chalcopyrite CdSiAs₂ (space group I4̄2d, no. 122), single point on the r2SCAN geometry by PBE0 -> calculated E_g^dir 2.02 eV [experiment: band gap = 1.55 eV (chalcopyrite, 298 K, direct)]
tetragonal K₂Ce(PO₄)₂ (space group I4₁/amd, no. 141) by revPBE+D3 -> a-axis lattice constant 6.895 Å, length of lattice vector c 17.793 Å [experiment: a = 7.032, c = 16.68 Å (diffraction)]